With HSE06, we obtain for orthorhombic BaI₂ (space group No. 62) a theoretical lowest direct bandgap of 4.44 eV.

With HSE06, we obtain for Ag3VO4 (space group C2/c) a theoretical lowest direct bandgap of 2.64 eV.

In the lab, Ga4SnSe7 (Pc) shows a band gap of 2.55 eV (monoclinic, single crystal). With G₀W₀@r²SCAN, plus r²SCAN's shift by spin-orbit coupling, we obtain for monoclinic Ga₄SnSe₇ (space group No. 7) (on the r2SCAN+rVV10 structure) a theoretical lowest direct bandgap of 3.01 eV.

Experimentally, GaF3 (R-3c) has a band gap of 9.6 eV (rhombohedral). Calculations on GaF3 (space group R-3c) with B3LYP yield a theoretical lowest direct bandgap of 7.39 eV.

Calculations on vacancy-ordered double perovskite Cs₂TeBr₆ (space group No. 225) with PBE0 yield a theoretical lowest direct bandgap of 3.66 eV.

With optB86b-vdW, we obtain for orthorhombic perovskite SrZrO₃ (space group No. 62) a theoretical lowest direct bandgap of 3.81 eV.

Measurements on CaTa4O11 (P6322) find a band gap of 4.5 eV (optical transmission). Calculations on calciotantite (CaTa₄O₁₁) (on the r2SCAN structure) with r²SCAN0 yield a theoretical lowest direct bandgap of 6.29 eV.

In experiments on Na2In2SiS6 (Cc), the band gap is 3.27 eV (monoclinic). Calculations on monoclinic Na₂In₂SiS₆ (space group No. 9) (on the r2SCAN structure) with LC-ωPBE yield a theoretical lowest direct bandgap of 8.55 eV.

When LiGaTe2 (I-42d) is measured, the band gap is 2.41 eV (chalcopyrite, single crystal, 298 K). With HSEsol, we obtain for chalcopyrite LiGaTe2 (space group I-42d) a theoretical lowest direct bandgap of 2.64 eV.

Experiment gives NaNbO3 (Pbcm) a smallest direct gap of 4.45 eV (295 K, spectroscopic ellipsometry). Calculations on P-phase NaNbO₃ with optB88-vdW yield a theoretical lowest direct bandgap of 2.44 eV.

With r²SCAN0, we obtain for monoclinic LiAlSi₂O₆ (space group No. 15) a theoretical lowest direct bandgap of 9.06 eV.

With revPBE, we obtain for orthorhombic PrLuSe₃ (space group No. 63) (remark: 4f levels left out) a theoretical lowest direct bandgap of 0.99 eV.

In experiments on GaP (F-43m), the smallest direct gap is 2.78 eV (E0 end point of the alloy series). With HSE06 with spin-orbit coupling, we obtain for cubic GaP (on the r2SCAN structure) a theoretical lowest direct bandgap of 2.76 eV.

Experiment gives CsSmCdSe3 (Cmcm) a band gap of 2.47 eV (single crystal, (010) face). Calculations on orthorhombic CsSmCdSe₃ (space group No. 63) (on the r2SCAN+rVV10 structure) with r²SCANh (remark: 4f levels left out) yield a theoretical lowest direct bandgap of 3.17 eV.

With PBE, we obtain for antifluorite Na2S (space group Fm-3m) a theoretical lowest direct bandgap of 2.45 eV.

Measurements on Sm2Ti2O5S2 (I4/mmm) find a band gap of 2.13 eV. With vdW-DF-cx, we obtain for tetragonal Sm₂Ti₂O₅S₂ (space group No. 139) (remark: 4f levels left out) a theoretical lowest direct bandgap of 0.78 eV.

Experimentally, ZnTe (F-43m) has a band gap of 2.3 eV (zincblende). Calculations on cubic ZnTe (space group No. 216) with HSEsol yield a theoretical lowest direct bandgap of 2.22 eV.

Measurements on PbS (Fm-3m) find a smallest direct gap of 0.41 eV (rocksalt, 300 K, direct). With r2SCAN, we obtain for galena (PbS) (space group Fm-3m) a theoretical lowest direct bandgap of 0.70 eV.

Calculations on Th2Se5 (space group Pbcn) with HSEsol yield a theoretical lowest direct bandgap of 1.46 eV.

Calculations on cubic Cs₂NaBiCl₆ (space group No. 225) (on the r2SCAN+rVV10 structure) with B3LYP yield a theoretical lowest direct bandgap of 5.26 eV.

As measured, CaF2 (Fm-3m) has a smallest direct gap of 11.7 eV (fluorite, single crystal, Γ15-Γ1 interband transition, above exciton peak, reflection spectra). Calculations on cubic CaF₂ (space group No. 225) with BEEF-vdW yield a theoretical lowest direct bandgap of 7.55 eV.

When Sr2CaWO6 (P21/c) is measured, the band gap is 3.51 eV (double perovskite, powder, optical gap quoted from earlier work). Calculations on double perovskite Sr₂CaWO₆ (space group No. 14) (on the r2SCAN structure) with HISS yield a theoretical lowest direct bandgap of 5.42 eV.

With r²SCANh, we obtain for pyrite-type MnTe2 (space group Pa-3) a theoretical lowest direct bandgap of 0.90 eV.

Calculations on K2Mo3O10 (space group C2/c) with r²SCAN0 yield a theoretical lowest direct bandgap of 6.08 eV.